compound  space group  case  method  average volume per atom [Å³/atom]  lab value
Li12Fe3Sn(HPO4)4(PO4)4  P-1  -  r2SCAN+U  9.9  -
WGeAs  C2/m  -  r2SCAN+rVV10  16.7  -
Cu2As  P4/nmm  -  DFT-r2SCAN  14.0  volume = 14.21 Å³/atom (diffraction)
VGa15Bi8P8  C2  -  r2SCAN+rVV10  25.0  -
La4Ag3Ga  C2/m  treated as non-magnetic  DFT-r2SCAN  28.7  -
VS  P63/mmc  -  DFT-r2SCAN  15.7  volume = 14.21 Å³/atom (diffraction)
La3Sb2S  Fddd  -  rev-vdW-DF2  31.2  -
HfMnFe4  F-43m  -  DFT-r2SCAN  13.4  -
tetragonal yttrium dicarbide  -  -  DFT-PBEsol  13.5  volume = 13.95 Å³/atom (diffraction)
Sr2FeAlO6  Fm-3m  -  DFT-r2SCAN  10.7  -
MgZnS2  Pna21  -  DFT-r2SCAN  21.1  -
MgAsS3  C2/m  -  r2SCAN+rVV10  21.8  -
ordered Zr0.75Ti0.25N  R-3m  -  DFT-PBEsol  11.2  -
Ca26CdO27  Fm-3m  -  r2SCAN0  13.6  -
Hf2TiO6  P21/c  -  r2SCAN+rVV10  10.9  -
ordered Cd0.8Zn0.2Se  I-4  -  DFT-HSE06  27.7  -
Li6Nb2O7  P-1  -  DFT-HSE06  9.8  -
K2Ag2GeS4  Fddd  -  r2SCANh  25.0  K2Ag2GeS4 (C2/c): volume = 24.66 Å³/atom (diffraction)
Mo3Zn2N  P4132  -  revTPSS  12.8  -
Ge7F16  Cc  -  DFT-r2SCAN  15.1  -
CaHf4N5  I4/m  -  DFT-r2SCAN  11.9  -
Sc2Zr3Ge4  P41212  -  DFT-r2SCAN  19.7  -
RbNb3O8  P21/m  -  DFT-r2SCAN  15.8  -
NaMg4Pd5  P4/mmm  -  DFT-r2SCAN  16.2  -